DFT results

zirconium disulphide, vanadium substitutional on zirconium in a sheet, dopant: V, 6.25% | HISS | total spin moment per cell: 1 Bohr magnetons | largest local magnetic moment (spin contribution): 1.073 Bohr magnetons
MnWIr₆ [P6̄m2, #187] | HSE06 (remark: not the ground state) | Poisson's ratio (Voigt–Reuss–Hill average): 0.268 | polycrystalline P-wave velocity: 5.381 km s⁻¹ | polycrystalline shear wave velocity: 3.029 km s⁻¹ | elastic-constant Debye temperature TD: 414.8 K
Ga₃AlPAs₃ [P3m1, #156], (112̄0)-oriented surface, 7.9 Å thick | AM05 | CBM depth below vacuum: 3.64 eV
BaMgCu [P4/nmm, #129], point defect V(Mg)×, 24-site supercell, all Δμ = 0 relative to the elemental phases | PET-OMat-S (machine-learned potential) (remark: doubtful: it relaxed to a cell whose proportions differ from the given one's by over 8%) | E_f: 1.11 eV
Ti₂WB₂ [P4/mbm, #127], (100)-oriented surface, 12.0 Å thick | r2SCAN | average nearest-neighbour interatomic distance: 2.121 Å | slab thickness between the outermost nuclei: 10.94 Å | min. internuclear distance: 1.736 Å
Zr₂Ru₃PdSi₃ [Amm2, #38] | MACE-MPA-0 (machine-learned potential) | E_f: -0.79 eV per atom
AgCu5Zn4 [P4/mmm] | HSE06 (remark: doubtful: it includes the strain energy of another functional's geometry) | E_f: -0.07 eV per atom
Rh₅PtAl₆ [C2/m, #12], point defect Cd(Al) (next to 6 Al, 2 Pt and 6 Rh), 1 out of 18 | HSE06 | electronic density of states near the Fermi level (within about 0.4 eV): 0.236 states/eV per atom
Sr2ZnTeO6 [C2/m], N substituting for O (5-fold site), 1 in 24 | revM11 | theoretical maximum gap around the Fermi energy: 8.237 eV | theoretical HOMO-LUMO energy gap ΔEHL: 8.237 eV | total spin moment per cell: 1 Bohr magnetons | largest local magnetic moment (spin contribution): 0.575 Bohr magnetons [observed: undoped Sr2ZnTeO6 (C2/m): band gap 4.14 eV (powder, 298 K, diffuse reflectance)]
L12 Pt₃Ag [Pm3̄m, #221], point defect Fe(Pt), 1 out of 24 | r2SCAN-L | electronic density of states near the Fermi level (within about 0.4 eV): 0.831 states/eV per atom | spin polarization around the Fermi energy: -0.93 % | total spin moment per cell: 4.553 Bohr magnetons | largest local magnetic moment (spin contribution): 3.319 Bohr magnetons
BaPdNiGa [R3m, #160], (112̄0)-oriented surface, 8.6 Å thick | MGGAC | electronic density of states near the Fermi level (within about 0.2 eV): 0.542 states/eV per atom
YSc₂Cu [Cmcm, #63] | HSE06 | electronic density of states near the Fermi level (within about 0.2 eV): 0.585 states/eV per atom
TaW₂Mo [Imm2, #44], point defect V(Ta)×, supercell of 36 atoms | PBEsol | electronic density of states near the Fermi level (within about 0.4 eV): 0.547 states/eV per atom
CuBS₂ [I4̄2d, #122], point defect Te(Cu), 1 out of 8 | HSE06 (remark: doubtful: a hybrid seldom loses a moment, so this one has probably kept a false state from its start) | theoretical maximum gap around the Fermi energy: 1.065 eV | theoretical HOMO-LUMO energy gap ΔEHL: 0.000 eV | total spin moment per cell: 0.000 Bohr magnetons | largest local magnetic moment (spin contribution): 0.000 Bohr magnetons [observed: undoped CuBS2 (I-42d): band gap 3.61 eV (powder, UV-Vis diffuse reflectance)]
ScHfZr₆ [Amm2, #38], point defect Scᵢ×, 32-site supercell, all Δμ = 0 relative to the elemental phases | HSE06 (remark: doubtful: it includes the strain energy of another functional's geometry) | E_f: 3.48 eV
CuIn₄AlO₈ [F4̄3m, #216] | r2SCAN | electronic density of states near the Fermi level (within about 0.4 eV): 0.388 states/eV per atom | spin polarization around the Fermi energy: -37.68 % | largest local magnetic moment (spin contribution): 0.177 Bohr magnetons
KSrRhH₆ [F4̄3m, #216], (110)-oriented surface, 5.4 Å thick | LDA | IP: 4.87 eV
CuSn₂, (001) surface slab, around 12 angstroms thick, outermost tin swapped out for indium | HSE06 | theoretical electronic band gap: 0.00 eV
V₄Fe₄Ir₅ [I4/m, #87] | SevenNet-l3i5 (machine-learned potential) | bulk modulus: 239 GPa
Ba₂Ag₄SnGe₃ [P4̄m2, #115] | PBEsol | electronic density of states near the Fermi level (within about 0.4 eV): 0.474 states/eV per atom
Ti₂Ni₂AlBi [I4̄2d, #122] | MACE-MPA-0 (machine-learned potential) | E_f: -0.35 eV per atom
Ra₂CaSeO₆ [Fm3̄m, #225], (110)-oriented surface, 5.9 Å thick | PBEsol | surface energy per unit area: 1.11 J m⁻²
Ti₅Mo₃ [Pmm2, #25], point defect Mo(Ti)× (site 4 of 4), 32-atom host supercell, Mo-rich regime | r2SCAN | E_f: -0.16 eV
SrCuIn3 [I4mm], Ba substituting for Sr, 1 in 5 | PET-OMat-S (machine-learned potential) | energy of substitution: -0.09 eV
G-phase Ti₆Ni₇Al₁₆, point defect Zn(Al) (12-fold site), 1 out of 16 | r2SCAN | unit-cell edge length a: 11.73 Å | mean distance between the dopant and its 12 nearest neighbours: 2.660 Å | relative change in volume per atom: -0.192 %
Nb₅Ge [Cmmm, #65] | PET-OMat-S (machine-learned potential) | E_f: -0.16 eV per atom
Ti₂Nb₂Ge₇Si [C2, #5], point defect V(Nb)× (next to 8 Ge and 2 Si), supercell of 24 atoms | LDA | electronic density of states near the Fermi level (within about 0.4 eV): 0.390 states/eV per atom
Hg₂Mo₂O₇ [P1̄, #2], point defect Ag(Hg) (site 2 of 2), 1 out of 8 | r2SCAN | total spin moment per cell: 1 Bohr magnetons | largest local magnetic moment (spin contribution): 0.175 Bohr magnetons
MnCu₃Fe₂Ge₆ [C2/m, #12] | PBEsol | E_f: -0.02 eV per atom
SrRhCoSi2 [I-4m2], Sn substituting for Si, 1 in 10 | r2SCAN | electronic density of states near the Fermi level (within about 0.4 eV): 0.397 states/eV per atom
HfPd [Cmcm], Ag substituting for Pd, 1 in 12 | BEEF-vdW (remark: doubtful: it includes the strain energy of another functional's geometry) | energy of substitution: 1.70 eV
ZrSnGeSiO₈ [Pm, #6] | GW (G₀W₀@HSE06) | theoretical electronic band gap: 4.09 eV